Simulation summary

Task: estimate the r2SCAN+D3(BJ) result for Se2Ti (space group P6_3mc) ((0001) plane strained biaxially by -1.6%).
Answer: volume 21.7 Å³/atom
In experiments on unstrained Se2Ti (P-3m1), the volume is 21.80 Å³/atom (diffraction).

Q: What does B1WC give for SnAs4Se7 (space group P-3m1)?
A: The theoretical smallest direct gap is 0.823 eV.

Task: estimate the MACE-MPA-0 (machine-learned potential) result for Co3Mn2Si (space group P-3m1).
Answer: formation energy -0.31 eV/atom

Q: What does MACE-MPA-0 (machine-learned potential) give for Al4LiMg (space group F-43m)?
A: The formation energy is -0.03 eV/atom.

Task: estimate the MACE-MPA-0 (machine-learned potential) result for Be3Cd2O5 (space group I-4m2).
Answer: shear modulus (Hill average) 60.01 GPa, Young's modulus (Hill average) 158.6 GPa, elastic constant C11 248.2 GPa, elastic constant C12 50.42 GPa, elastic constant C13 124.1 GPa and elastic constant C33 263.5 GPa

Q: What does HSE12 give for CaPb2Se4Sr (space group P2/m)?
A: The theoretical band gap is 2.27 eV.

Q: What does DFT (r2SCAN) give for As7B3Ga4 (space group R3)?
A: The volume is 18.4 Å³/atom.

Q: What does DFT (PBEsol) give for BaLaNiO6Sb (space group Cm) (8 GPa) (remark: doubtful)?
A: The mean electron effective mass is 1.57 m_e.

Task: estimate the hybrid DFT (HSE06) result for FLuO3Se (space group P-1) ((001) plane strained biaxially by -1.5%) (remark: doubtful).
Answer: energy relative to the unstrained cell 5.100 meV/atom and mean in-plane stress, positive in tension -2.515 GPa

Task: estimate the hybrid DFT (HSE06) result for LuRuZn4 (space group F-43m).
Answer: lowest optical phonon at the zone centre (negative if imaginary) 94.99 cm⁻¹

Task: estimate the DFT (LDA) result for Br2Cl2In2Pb (space group C2/m) (remark: doubtful: it includes the strain energy of another functional's geometry).
Answer: formation energy -1.05 eV/atom

Task: estimate the DFT (r2SCAN) result for Al5TiW2 (space group P4/mmm).
Answer: volume 15.1 Å³/atom

Task: estimate the MVS result for Al2Br4Cl2Pd (space group I4/mmm).
Answer: density of states within about 0.2 eV of the Fermi level 0.303 states/eV per atom

Q: What does rev-vdW-DF2 give for Br2ISc (space group C2/m)?
A: The volume is 32.9 Å³/atom.

Q: What does rVV10+SOC give for Al4Ca2Ge3Li (space group P-4m2)?
A: The density of states within about 0.2 eV of the Fermi level is 0.383 states/eV per atom.

Task: estimate the hybrid DFT (HSE06) result for FeZnPb2O6 (space group R3) (+1.5% uniaxial strain along [0001]).
Answer: net magnetic moment 0.40 μB/atom

Task: estimate the DFT (PBEsol) result for Ag4TeS5 (space group I4/m) (at 5 GPa).
Answer: density of states within about 0.2 eV of the Fermi level 0.442 states/eV per atom

Q: What does DFT (LDA) give for HfZrPtTe6 (space group Cm) (remark: doubtful: it includes the strain energy of another functional's geometry)?
A: The formation energy is -0.62 eV/atom.

Task: estimate the DFT (LDA) result for Rb3CoH6 (space group Fm-3m).
Answer: bulk modulus 33 GPa

Q: What does optB88-vdW give for NbZn2Ge (space group P4/mmm)?
A: The formation energy is -0.10 eV/atom.

Task: estimate the HSE06+D3 result for TeAsI (space group P21/m) (+2.4% biaxial strain in the (100) plane).
Answer: theoretical smallest direct gap 1.296 eV, energy relative to the unstrained cell 5.415 meV/atom and mean in-plane stress, positive in tension 1.035 GPa

Task: estimate the rev-vdW-DF2 result for TiMo2Se6 (space group P3m1).
Answer: density of states within about 0.2 eV of the Fermi level 0.192 states/eV per atom

Task: estimate the rev-vdW-DF2 result for HfSSe2TeZr (space group Pm) ((100) plane strained biaxially by -1.5%).
Answer: density of states within about 0.2 eV of the Fermi level 0.177 states/eV per atom, energy relative to the unstrained cell 4.492 meV/atom and mean in-plane stress, positive in tension -1.731 GPa

Q: What does PET-OMat-S (machine-learned potential) give for IrSr2Zn (space group P2_1/m) (remark: without LO-TO splitting)?
A: The highest zone-center phonon frequency is 186 cm-1.

Q: What does hybrid DFT (HSE06) give for La2PtNi3 (space group R-3m) (on the lattice of Ca2PtNi3)?
A: The bulk modulus is 162 GPa.

Task: estimate the HLE17 result for Ni2O6SnZr (space group R3) (↑↓↑↓ spin stacking of (0001) planes).
Answer: net magnetic moment 0.00 μB/atom

Q: What does PET-OMat-S+D3(BJ) (machine-learned potential) give for LiCaH3 (space group Pm-3m)?
A: The lowest optical phonon at the zone centre (negative if imaginary) is 313.2 cm⁻¹.

Task: estimate the v2-sregTM result for Ba2InSbP (space group P21/m).
Answer: density of states within about 0.2 eV of the Fermi level 0.466 states/eV per atom

Task: estimate the vdW-DF-cx result for F4Si (space group I-43m).
Answer: bulk modulus 8 GPa

Task: estimate the PBEsol+DMFT result for Mn6PdPt (space group Fm-3m).
Answer: largest lasting moment of a d shell in the paramagnet 1.530 μB, largest instantaneous moment of a d shell 2.529 μB and mass enhancement of the quasiparticles 3.292

Q: What does hybrid DFT (HSE06) give for SiGe (space group P-6m2)?
A: The theoretical band gap is 0.95 eV.
As measured, Si0.5Ge0.5 (alloy, amorphous) has an optical gap of 1.45 eV (film, hydrogenated a-Si,Ge:H, about 50 at.% Ge, glow discharge, Tauc plot).

Q: What does PBEsol+DMFT give for ZrTaRu2 (space group P4/mmm) (+2.4% uniaxial strain along [100])?
A: The largest lasting moment of a d shell in the paramagnet is 0.143 μB, the largest instantaneous moment of a d shell is 1.493 μB and the mass enhancement of the quasiparticles is 1.141.